First-principles data

Experiment gives TiO2 (I41/amd) at ambient pressure a volume of 11.35 Å³/atom (298 K, diffraction). With PBEsol, we obtain for anatase TiO2 (I41/amd) (at 5 GPa) a volume per atom of 11.0 A^3/atom.
As measured, unstrained TaC (Fm-3m) has a volume of 11.04 Å³/atom (diffraction). With SevenNet-l3i5 (machine-learned potential), we obtain for rock-salt TaC (Fm3̄m) (+0.5% biaxial strain in the (001) plane) a volume per atom of 11.3 A^3/atom.
With LDA, we obtain for SnGe (P3̄m1) a volume per atom of 27.7 A^3/atom.
Experimentally, BN (F-43m) has a volume of 5.91 Å³/atom (diffraction). Calculations on zinc-blende BN with PBEsol yield a volume per atom of 5.9 A^3/atom.
When Sn (Fd-3m) is measured, the volume is 34.19 Å³/atom (diffraction). Calculations on alpha-Sn with GFN1-xTB (tight binding) yield a volume per atom of 34.4 A^3/atom.
With PBEsol, we obtain for Mo₆SiGe (Pm3̄) a volume per atom of 14.6 A^3/atom.
With PBE, we obtain for zinc-blende AlP (F4̄3m) a volume per atom of 20.9 A^3/atom.
As measured, unstrained Pt (Fm-3m) has a volume of 15.08 Å³/atom (diffraction). Calculations on face-centered cubic Pt (-3% biaxial strain in the (001) plane) with r2SCAN yield a volume per atom of 15.0 A^3/atom.
Experimentally, unstrained BAs (F-43m) has a volume of 13.63 Å³/atom (diffraction). With r2SCAN, we obtain for zinc-blende BAs (+3% biaxial strain in the (001) plane) a volume per atom of 14.3 A^3/atom.
With PBEsol, we obtain for Al₂TiTa (P4/mmm) (1 + 1 superlattice) a volume per atom of 16.1 A^3/atom.
Calculations on BaMg2As2 (C2/m) with LDA yield a volume per atom of 25.7 A^3/atom.
Measurements on K2S (Fm-3m) find a volume of 33.65 Å³/atom (diffraction). With PBEsol, we obtain for K2S (Fm-3m) a volume per atom of 33.0 A^3/atom.
As measured, ZnLi2Ge (F-43m) has a volume of 14.28 Å³/atom (diffraction). With LDA, we obtain for ZnLi₂Ge (F4̄3m) a volume per atom of 13.3 A^3/atom.
Calculations on Ru2Al3 (I4/mmm) with PBE yield a volume per atom of 13.9 A^3/atom.
Calculations on Y₄SbP₃ (Pm3̄m) with PET-OMAD-S (machine-learned potential) yield a volume per atom of 23.8 A^3/atom.
With PET-OMAD-S (machine-learned potential), we obtain for Ge₃C (P4̄m2) a volume per atom of 16.8 A^3/atom.